Calculated properties

Measurements on BaRuO3 (R-3m) find a volume of 13.78 Å³/atom (diffraction). When four-layer hexagonal barium ruthenate is calculated with GGA-PBEsol, the mean atomic volume is 13.3 Å³ per atom. When InGa2Sb3 (I-4m2) is calculated with GGA-PBEsol, the mean atomic volume is 30.5 Å³ per atom. We ran LDA on PtPdSi2 (Pmn21) (under biaxial strain of +1% in the (010) plane) and found that its mean atomic volume is 14.7 Å³ per atom. When BAl3N4 (P-43m) is calculated with LDA, the mean atomic volume is 9.1 Å³ per atom. When WS3 (tungsten trisulfide) (Cmcm) is calculated with GGA-PBEsol, the mean atomic volume is 25.7 Å³ per atom. Measurements on CdS (P63mc) find a volume of 25.12 Å³/atom (diffraction). We ran LDA on wurtzite CdS (P63mc) and found that its mean atomic volume is 24.4 Å³ per atom. When AgBiO2 (R-3m) is calculated with PET-MAD-S 1.6+D3(BJ) (machine-learned potential), the mean atomic volume is 18.2 Å³ per atom. When Nb2Fe3Si (P-3m1) is calculated with GGA-PBE, the mean atomic volume is 13.3 Å³ per atom. As measured, SnSe2 (P-3m1) at ambient pressure has a volume of 25.73 Å³/atom (diffraction). We ran PET-OMat-S+D3(BJ) (machine-learned potential) on 1T-SnSe2 (P-3m1) (at 2 GPa) and found that its mean atomic volume is 24.0 Å³ per atom. When ordered Zr0.5Hf0.5O2 (I-4m2) (under biaxial strain of +1.5% in the (001) plane) is calculated with GGA-PBEsol, the mean atomic volume is 14.2 Å³ per atom. When Cd2STe (P3m1) (+1.5% biaxial strain in the (0001) plane) is calculated with GGA-PBEsol, the mean atomic volume is 29.5 Å³ per atom. We ran r²SCAN on rock-salt strontium telluride (uniaxial [111] strain of -1%) and found that its mean atomic volume is 37.5 Å³ per atom. We ran GFN1-xTB (tight binding) on AlP (R-3m) and found that its mean atomic volume is 22.8 Å³ per atom. When SrSnP (P4/nmm) is calculated with r²SCAN, the mean atomic volume is 28.7 Å³ per atom. We ran LDA on Li2AuAs (Fm-3m) and found that its mean atomic volume is 14.0 Å³ per atom. In experiments on Sn (I41/amd), the volume is 27.05 Å³/atom (diffraction). When fcc tin is calculated with TPSS, the mean atomic volume is 27.1 Å³ per atom.